r2SCAN+D3(BJ) predicts that calcium hexafluoroplumbate (CaPbF₆) [R3̄, no. 148] has an E_form of -2.89 eV/atom. DFT (LDA) predicts that CaCu₂Al [R3̄m, no. 166] (remark: without LO-TO splitting) has a highest phonon wavenumber at q = 0 (without LO–TO splitting) of 347 cm^-1. SevenNet-l3i5 (machine-learned potential) gives Co₃Ni₅Sn₄ [P3m1, no. 156] an elastic modulus C44 of 9.42 GPa, a ν (Hill average) of 0.453, a longitudinal wave velocity of the polycrystalline aggregate of 4.015 km s⁻¹, a polycrystalline transverse sound velocity of 1.176 km s⁻¹ and a Debye temperature from elastic constants of 166.1 K. DFT-r2SCAN predicts that CoTi3Cu4 [P4mm] has a V/N of 13.1 Å^3/atom. rigid-ion Morse (force field) predicts that BaAl2O4 [P6322] (+2.4% biaxial strain in the (0001) plane) has a strain energy of 8.508 meV/atom and an average in-plane stress (σxx + σyy)/2 (tensile > 0) of 3.695 GPa. DFT-PBEsol gives Rb₂CdGeSe₄ [I4̄, no. 82] (I4̄ configuration, 33% heteroatomic pairs) (remark: doubtful: it relaxed to a cell whose proportions differ from the given one's by over 8%) an E_form of -0.67 eV/atom. PET-OMAD-S (machine-learned potential) predicts that A15 V₃Pd (under uniaxial strain of +1.5% in the [111] direction) has a V/N of 13.4 Å^3/atom. Experimentally, unstrained V3Pd (Pm-3n) has a volume of 14.07 Å³/atom (diffraction). DFT-r2SCAN gives FePtPd₂ [P3m1, no. 156] (cell parameters taken from FeCoPd₂) an average DOS within approximately ±0.2 eV of the Fermi level of 0.779 states/eV per atom, a mean Fermi velocity ⟨vF⟩ of 4.092 10⁵ m/s, a spin polarization around the Fermi energy of -20.26 % and a highest spin moment of any atom of 3.076 Bohr magnetons. GAM gives Li₂HSbS₄ [P1, no. 1] an E_form of -0.53 eV/atom. DFT-r2SCAN predicts that Ca₃Sc₂HfO₉ [P3̄m1, no. 164] (cell parameters taken from Ba₃Sc₂HfO₉) has a mean nearest-neighbour (NN) spacing of 2.189 angstrom and an average distance from the Ca site to its 12 nearest neighbors of 2.940 angstrom. rMS-RPBEl predicts that Sc₆LuGaO [F4̄3m, no. 216] (cell parameters taken from Y₆LuGaO) has an average DOS within approximately ±0.2 eV of the Fermi level of 0.868 states/eV per atom. DFT-PBEsol gives full-Heusler MnCo₂Al (+1.5% biaxial (001) strain at constant perpendicular cell length) a mean nearest-neighbour (NN) spacing of 2.460 angstrom, a minimum first-shell coordination distance d_min of Al of 2.460 angstrom and a largest Al–ligand distance in the first coordination shell of 2.460 angstrom. DFT-PBEsol gives Cu₂MgGeS₂Se₂ [C2, no. 5] a V/N of 20.5 Å^3/atom. EAM (force field) gives Zr3TaPt4Pd8 [I4/mmm] a V/N of 16.9 Å^3/atom. rev-vdW-DF2 predicts that BaHfP₂ [R3̄m, no. 166] has an average DOS within approximately ±0.2 eV of the Fermi level of 0.176 states/eV per atom and a mean Fermi velocity ⟨vF⟩ of 5.240 10⁵ m/s. r2SCAN-L gives Sn₂Si₄C₅Ge [Pmm2, no. 25] (remark: doubtful: it includes the strain energy of another functional's geometry) an E_form of 0.34 eV/atom. OFR2 predicts that PdInF₆ [P2₁/c, no. 14] (remark: doubtful: it includes the strain energy of another functional's geometry) has a ΔE relative to the P1̄ configuration of -56.46 meV/atom. rMS-RPBEl gives Fe₈CoNi [P3m1, no. 156] an average DOS within approximately ±0.2 eV of the Fermi level of 1.004 states/eV per atom, a spin polarization around the Fermi energy of -69.61 % and a highest spin moment of any atom of 2.698 Bohr magnetons. MACE-MPA-0 (machine-learned potential) predicts that Hf₃ZrSe₈ [Pmmm, no. 47] (remark: doubtful: it relaxed to a cell whose proportions differ from the given one's by over 8%; without LO-TO splitting) has a highest phonon wavenumber at q = 0 (without LO–TO splitting) of 207 cm^-1. ωB97X predicts that Sr₂Ca₂Bi₂Se [I4/mmm, no. 139] (4 GPa) has an absorption edge at α = 10 μm⁻¹ of 4.911 eV, a spectral reflectance at 589 nm of 17.13 %, a real part of the complex refractive index at 589 nm of 2.413, an imaginary part of the refractive index at 589 nm of 0.000, a real part of the complex refractive index at 193 nm of 2.944 and an imaginary part of the refractive index at 193 nm of 1.967. DFT-r2SCAN predicts that CrB-type niobium monoboride (under biaxial strain of +2.25% in the (001) plane) has a V/N of 11.8 Å^3/atom. In experiments on unstrained NbB (Cmcm), the volume is 11.39 Å³/atom (diffraction). PET-MAD-S 1.6 (machine-learned potential) gives CsRbBr₂F₄ [R3̄m, no. 166] a polycrystalline shear modulus in the Voigt-Reuss-Hill approximation of 7.25 GPa, a modulus of elasticity (Hill average) of 19.29 GPa, an elastic modulus C11 of 21.67 GPa, an elastic modulus C12 of 13.55 GPa, an elastic modulus C13 of 14.26 GPa and an elastic modulus C33 of 58.41 GPa. PET-OMat-S (machine-learned potential) gives Au₂SnBi [P6̄m2, no. 187] (P6̄m2 configuration, 50% heteroatomic pairs) a polycrystalline shear modulus in the Voigt-Reuss-Hill approximation of 10.56 GPa, a modulus of elasticity (Hill average) of 30.10 GPa, a Γ-point frequency of the computational cell's topmost phonon branch of 151.3 cm^-1, a ΔE relative to the P3m1 configuration of 0.228 meV/atom, a ν (Hill average) of 0.425 and a longitudinal wave velocity of the polycrystalline aggregate of 2.606 km s⁻¹. DFT-PBEsol gives tin(IV) sulfide (SnS₂) [Fd3̄m, no. 227] a direction-averaged hole mass mh (harmonic mean) of 0.799 m₀.